Simulation summary

Compound & Space group & Case & Theory & Remark & Result & expt. \\
\hline
WTi2ReS8 & P-6m2 & +1.6% biaxial strain in the (0001) plane & PBE+D3(BJ) & doubtful: the average over energy may be far from the value at the Fermi level itself, and can even change the other way & electronic DOS in a window of about ±0.4 eV centered on the Fermi energy 0.368 states/eV per atom; spin polarization around the Fermi energy 7.72 % & - \\
AgAl & P$\bar{6}$m2, hexagonal & +0.8% uniaxial strain along [0001] & PBE & - & atomic volume 17.0 A^3/atom & unstrained AgAl (R-3m): volume = 17.18 Å³/atom (diffraction) \\
SnMoTe4 & P3m1 & at 4 GPa & LDA & - & electronic DOS in a window of about ±0.2 eV centered on the Fermi energy 0.640 states/eV per atom & - \\
Ge$_2$SeTe & P4/mmm, tetragonal & - & PBEsol & - & G$_{VRH}$ 46.89 GPa; E$_{Hill}$ 112.2 GPa; elastic constant C$_{11}$ 123.5 GPa; elastic constant C$_{12}$ 62.33 GPa; elastic constant C$_{13}$ 0.49 GPa; elastic constant C$_{33}$ 181.1 GPa & - \\
elemental selenium (Se) & Pbam, orthorhombic & - & PBE+D3(BJ) & - & ρ$_{calc}$ 5.975 g/cc; mean nearest-neighbour (NN) spacing 2.616 Å; a-axis length 3.979 Å; length of lattice vector b 7.951 Å; lattice parameter c 2.774 Å; minimum nearest-neighbour distance for Se 2.616 Å & Se (phase not stated): density = 4.79 g/cm³ (given as specific gravity) \\
cubic hafnium vanadate & Pa$\bar{3}$, cubic & +2.4% biaxial strain in the (111) plane & PBEsol & - & atomic volume 17.8 A^3/atom & unstrained HfV2O7 (Pa-3): volume = 16.77 Å³/atom (diffraction) \\
titania (TiO$_2$) & P4$_2$/nmc, tetragonal & at 8 GPa & PBE & - & calculated direct gap E$_g$,dir 2.479 eV & TiO2 (anatase, I41/amd) at ambient pressure: smallest direct gap = 3.5 eV \\
SiHfSe$_4$ & Cmmm, orthorhombic & - & revTPSS & - & electronic DOS in a window of about ±0.2 eV centered on the Fermi energy 0.160 states/eV per atom & - \\
SnWTe$_4$ & P$\bar{6}$m2, hexagonal & - & revTPSS & doubtful: it includes the strain energy of another functional's geometry & formation energy from the elements -0.02 eV/atom & - \\
TaNbO$_5$ & Pm, monoclinic & +0.75% biaxial strain in the (001) plane & PBEsol & - & maximum first-shell Nb–neighbour separation r$_{max}$ 2.228 Å; (001) out-of-plane strain -0.485 % & - \\
As & - & sheet, +1% uniaxial strain in its plane, at right angles to a shortest lattice vector & PBEsol & - & elastic strain energy 0.131 meV per atom; uniaxial membrane stress (negative in compression) 0.113 N/m & - \\
Hf2TiS6 & - & sheet & HSE06 & - & calculated VBM–CBM gap 1.39 eV & - \\
Ge$_2$InSbTe$_5$ & P$\bar{3}$m1, trigonal & - & r2SCAN & - & electronic DOS in a window of about ±0.4 eV centered on the Fermi energy 0.197 states/eV per atom & - \\
CaAl$_2$Si$_2$ & P$\bar{3}$m1, trigonal & on the lattice of SrAl2Si2 & PBEsol & - & mean nearest-neighbour (NN) spacing 2.649 Å; average distance from the Ca site to its 6 nearest neighbors 3.113 Å & - \\
TlRbAu$_2$O$_4$ & Amm2, orthorhombic & - & MACE-MPA-0+D3(BJ) (machine-learned potential) & doubtful: it relaxed to a cell whose proportions differ from the given one's by over 8% & atomic volume 20.0 A^3/atom & - \\
tetragonal AGS & - & - & PBE0@PBE & - & calculated direct gap E$_g$,dir 2.656 eV & band gap = 2.73 eV (direct) \\